Computed values

Ti3SrBa2O9 (Amm2, orthorhombic), (010) biaxial strain, ε = -4.5% | PBEsol | hole mass (harmonic mean over directions): 1.134 m_e | energy relative to the unstrained cell: 63.06 meV/atom | mean in-plane stress, positive in tension: -19.60 GPa
AlCuAg2Sc4 (R-3m, rhombohedral) | r²SCAN | lattice constant a: 4.774 Å | lattice constant c: 23.28 Å | density: 5.270 g/cm³ | mean distance to the nearest neighbour: 2.849 Å
KrF3 (P21/c), at 1.5 GPa | GW (G₀W₀@PBEsol) | calculated smallest direct gap: 6.204 eV
BiCd2Ag3O6 (C2/m, monoclinic) | PBEsol | bulk modulus: 101 GPa
SnNbSe4, two-dimensional (2D) nanosheet, both in-plane lattice constants changed by +2% | PBEsol | density of states within about 0.2 eV of the Fermi level: 0.482 states/eV per atom | energy relative to the unstrained cell: 6.763 meV/atom | mean in-plane stress, positive in tension: 1.291 N/m
Si2CN4 (Aea2, orthorhombic), +1% uniaxial deformation along [010] | GFN1-xTB (tight binding) | volume: 14.3 Å³/atom
CsIF6 (R-3) | PBEsol | median energy of the optical transitions: 7.883 eV
NbBiO4 (Cmcm, orthorhombic) | PBEsol (remark: doubtful) | hole mass (harmonic mean over directions): 2.938 m_e
CoZnNaH6 (P312, trigonal) | r²SCAN | mean electron effective mass: 0.90 m_e
XeC2O4F2 (C2/m), at 1.5 GPa | HSE06+D3(BJ) | mean electron effective mass: 1.88 m_e
AlZr3S (Cmcm, orthorhombic) | HSE06 | formation energy: -1.01 eV/atom
YHf4Co5 (P4/mmm) | PET-OMat-S (machine-learned potential) | elastic constant C44: 46.37 GPa | Poisson's ratio (Hill average): 0.324 | longitudinal speed of sound in a polycrystal: 4.236 km/s | transverse speed of sound in a polycrystal: 2.160 km/s | elastic Debye temperature: 284.2 K
CTe2 (Pbcn, orthorhombic), 0.5 GPa | LDA (remark: doubtful) | mean electron effective mass: 0.61 m_e
LiCs2NF6 (Fm-3m, cubic), 9 GPa | PBEsol (remark: without LO-TO splitting) | highest zone-center phonon frequency: 477 cm-1
C5H4Br2OS2 (C2/c, monoclinic), 1 GPa | r2SCAN+D3(BJ) | volume: 13.9 Å³/atom; vs measured: C5H4Br2OS2 (C2/c) at ambient pressure: volume 15.00 Å³/atom (100 K, diffraction)
hexagonal La2O3 (P-3m1, trigonal) | PBEsol | bulk modulus: 124 GPa; vs measured: bulk modulus 113 GPa (A-type hexagonal)
C12H30I4N2 (C2/m), at 6 GPa | HLE17 (remark: doubtful) | hole mass (harmonic mean over directions): 2.546 m_e
K2NiF4-type NiLa2O4, +3% uniaxial deformation along [001] | r²SCAN (remark: not the ground state) | volume: 13.6 Å³/atom; vs measured: unstrained NiLa2O4 (I4/mmm): volume 13.61 Å³/atom (diffraction)
Pb3Mg2Se4Te (Imm2, orthorhombic) | AK13 | calculated band gap: 1.98 eV
AlIn4P4As (R3m, rhombohedral) | HSE06 | calculated smallest direct gap: 1.301 eV
InZnCuO3 (P3m1, trigonal) | r2SCAN+D3(BJ) | formation energy: -1.21 eV/atom
Sn2IrRhBa (I-4m2, tetragonal) | r²SCAN | lattice constant a: 4.486 Å | lattice constant c: 12.03 Å | density: 9.192 g/cm³ | mean distance to the nearest neighbour: 2.808 Å | shortest distance from Ir to its first shell of neighbours: 2.614 Å | longest distance from Ir to its first shell of neighbours: 2.614 Å
stannite-type SnHgCu2Se4, (001) biaxial strain, ε = +1.2% | PBEsol | reflectance at 589 nm: 29.90 % | refractive index at 589 nm: 2.856 | extinction coefficient at 589 nm: 1.195 | refractive index at 193 nm: 1.860 | extinction coefficient at 193 nm: 1.968
ScY3O6 (R-3, rhombohedral), +1.5% uniaxial deformation along [0001] | r²SCAN | energy relative to the unstrained cell: 1.218 meV/atom | uniaxial stress, positive in tension: 1.985 GPa